Within PBEsol+SOC, copper metasilicate (CuSiO3) (Pmma, No. 51) (+1.5% uniaxial strain along [010]) (remark: not the ground state) is found to have a calculated Eg of 0.31 eV. Measurements on unstrained CuSiO3 (dehydrated dioptase, R-3) find a band gap of 3.52 eV (powder, 300 K, UV-VIS reflectance).
Within DFT (r2SCAN), ordered Cs0.5K0.5LaO2 (P-6m2, No. 187) is found to have a cell volume per atom of 19.9 A^3/atom.
AuPdRhZr (Pmmm, No. 47) (-0.8% uniaxial strain along [010]) was studied in hybrid DFT (HSE06), where its cell volume per atom equals 16.1 A^3/atom.
Within MGGAC, Rb3SbTe3 (R3m, No. 160) (on the lattice of Cs3SbTe3) is found to have a calculated Eg of 1.83 eV.
Ga3Pt2PdZr3Li3 (Imm2, No. 44) was studied in r2SCAN+D3(BJ)-ATM (remark: doubtful), where its hole effective mass (harmonic mean over directions) equals 0.780 m₀.
Within LAK, ZrAg3KSe4 (P-43m, No. 215) is found to have a me* of 0.32 m₀.
TlCu4Mg (F-43m, No. 216) was studied in DFT (PBEsol), where its compression modulus equals 109 GPa.
Within BEEF-vdW, PtTe5 (P-1) is found to have a cell volume per atom of 30.7 A^3/atom.